Computed values

HfO2 (space group P42/nmc), -2% biaxial strain in the (001) plane; GW (G0W0 from PBE); theoretical direct gap Eg,dir: 6.249 eV [experimental value: unstrained HfO2 (monoclinic, P21/c): smallest direct gap 5.61 eV (powder, 300 K, diffuse reflectance)]
α-MoSi2 (space group I4/mmm), -1% biaxial strain in the (110) plane; DFT-PBE; theoretical energy gap: 0.00 eV
NbNBr (space group Pmn21); TPSS (remark: doubtful: it includes the strain energy of another functional's geometry); heat of formation: -0.80 eV per atom
Rb2KVO8 (rubidium potassium vanadium oxide) (space group I-42m); MACE-MPA-0 (machine-learned potential); volume per atom: 16.5 A^3/atom